Calculated properties

Task: estimate the TPSS result for AgIn2Sn2 (space group Fmm2).
Answer: E_f 0.03 eV/atom

Q: What does PET-OMAD-S (machine-learned potential) give for SnGe (space group R-3m) (remark: without LO-TO splitting)?
A: The top zone-centre optical mode is 244 cm^-1.

Task: estimate the PBE+D4 result for In3AlAsSb3 (space group R3m).
Answer: E_f -0.01 eV/atom

Q: What does r2SCAN meta-GGA give for W2MoN3 (space group Imm2) (Imm2 ordering, 42% unlike pairs)?
A: The electronic DOS in a window of about ±0.4 eV centered on the Fermi energy is 0.518 states/eV per atom and the configurational energy relative to the ordered Imm2 structure containing 50% unlike pairs is 0.584 meV atom⁻¹.

Task: estimate the rev-vdW-DF2 result for 1T-RhTe2 (space group P-3m1).
Answer: volume 24.1 A^3/atom
In experiments on RhTe2 (Pa-3), the volume is 22.27 Å³/atom (diffraction).

Q: What does HSE06 hybrid DFT give for KCuVN2 (space group P-4m2)?
A: The largest on-site spin moment is 1.091 Bohr magnetons.

Q: What does DFT (PBE) give for Ba4Zn2AsPBi2 (space group Cm)?
A: The minimum first-shell coordination distance d_min of Bi is 2.896 Å and the maximum distance from Bi to its first-shell neighbors is 2.931 Å.

Q: What does DFT (PBE) give for rock-salt NaF (space group Fm-3m) (+0.75% biaxial strain in the (111) plane)?
A: The strain energy E_s is 0.225 meV atom⁻¹ and the mean in-plane stress σ_∥ (positive = tensile) is 0.655 GPa.

Task: estimate the SevenNet-l3i5 (machine-learned potential) result for AuAg2CuIn (space group R3m).
Answer: E_f 0.05 eV/atom

Q: What does DFT (PBE) give for Na2Sn2O3 (space group R-3m)?
A: The elastic modulus C13 is 9.94 GPa, the elastic modulus C33 is 71.89 GPa, the elastic modulus C44 is 13.97 GPa, the polycrystalline Poisson's ratio ν (Hill average) is 0.245, the polycrystalline longitudinal sound velocity is 3.976 km/s and the shear sound speed (polycrystalline) is 2.311 km/s.

Task: estimate the PET-OMat-S (machine-learned potential) result for Nb3W4Mo (space group Cmm2) (remark: without LO-TO splitting).
Answer: top zone-centre optical mode 232 cm^-1

Q: What does DFT (PBEsol) give for Li4Au2AlPb (space group R3m)?
A: The electronic DOS in a window of about ±0.2 eV centered on the Fermi energy is 0.277 states/eV per atom.

Task: estimate the DFT (PBE) result for PdNiGeSi (space group Pm).
Answer: E_f -0.44 eV/atom

Q: What does rev-vdW-DF2 give for TaPtS4 (space group P2/m) (remark: doubtful: it includes the strain energy of another functional's geometry)?
A: The E_f is -0.73 eV/atom.

Task: estimate the DFT-LDA result for CrTiCN (space group Cm) (-1.2% isotropic strain within the (001) plane).
Answer: electronic DOS in a window of about ±0.4 eV centered on the Fermi energy 0.566 states/eV per atom and largest on-site spin moment 1.266 Bohr magnetons

Q: What does GFN1-xTB (tight binding) give for ZrV4N5 (space group Immm) (+2.4% axial strain in the [100] direction)?
A: The strain energy E_s is 3.566 meV atom⁻¹ and the stress along the uniaxial loading direction (positive for tension) is 6.542 GPa.